First-principles data

formula  symmetry  system  method  remark  result  experiment
In₅Sn  R32, rhombohedral  (10-10) face, 9.9 Å film  DFT-HSE06  doubtful: it includes the strain energy of another functional's geometry  specific surface energy 0.31 J m⁻²  -
In₄AlN₃P₂  R3m, rhombohedral  (11-20) face, 5.5 Å film  HISS+SOC  -  theoretical lowest direct bandgap 1.874 eV  -
ZrTi₂NiSi₄  Pm, monoclinic  Hf on the Zr site (Hf_Zr), 1 in 4  r²SCAN+rVV10  -  N(E) within ~0.4 eV of E_F 0.537 states/eV per atom  -
Co₃RhNi₄Cu₆  Pm, monoclinic  -  PET-OMat-S (machine-learned potential)  -  formation energy from the elements 0.04 eV atom⁻¹  -
ScNbCo₄  F-43m, cubic  Pt on the Co site (Pt_Co), 1 in 16  DFT-HSE06  -  N(E) within ~0.4 eV of E_F 0.749 states/eV per atom  -
VCrIr₆  P-6m2, hexagonal  neutral vanadium-on-Ir antisite (site 1 of 2), 24-atom cell  SCAN  -  N(E) within ~0.4 eV of E_F 0.664 states/eV per atom  -
BaSnO₃  R-3c, rhombohedral  -  B3LYP  -  theoretical VBM–CBM gap 2.86 eV  BaSnO3 (cubic perovskite, Pm-3m): band gap = 3.0 eV (indirect, approximate)
Fe₄CoAl₂  R-3m, rhombohedral  -  DFT (LDA)  -  N(E) within ~0.4 eV of E_F 0.938 states/eV per atom; spin polarization near the Fermi level -3.27 %; maximum local spin moment 2.158 μB  -
YCuO3  Pnma  -  DFT-PBEsol  -  formation energy from the elements -2.11 eV atom⁻¹  -
fluorite-type FeSi₂  -  (110) face, 3.8 Å film  DFT-r2SCAN  -  WF 4.72 eV  FeSi2 (Cmce): work function = 4.7 eV (film, ultraviolet photoelectron spectroscopy)
CaYS₂  -  thin film exposing the (110) face, about 11 Å thick ({100} on the underlying cubic axes), with Sr for the outermost Ca  DFT-PBEsol  -  N(E) within ~0.2 eV of E_F 0.292 states/eV per atom  -
LaPd2GeSb  Cmme  Sn substituting for Ge, 1 in 6  vdW-DF-C09  doubtful: it includes the strain energy of another functional's geometry  substitution energy 0.23 eV  -
MgB2C2  Pnnm  (001) surface, 5.5 Å film  DFT-PBEsol  -  electron affinity (EA) 3.91 eV  -
Ba₂GeBi₂  C2/m, monoclinic  (010) face, 4.6 Å film  DFT-r2SCAN  -  specific surface energy 0.42 J m⁻²  -
TaMo₃S₄Se₄  -  N on the S site (N_S) (site 2 of 4) in a sheet, 1 in 12  vdW-DF-C09  doubtful  WF 5.56 eV  -
Rb2AgBr3  Pnma  Pt substituting for Ag, 1 in 8  DFT-HSE06  doubtful  theoretical largest eigenvalue gap in the neighborhood of the Fermi level 2.042 eV  -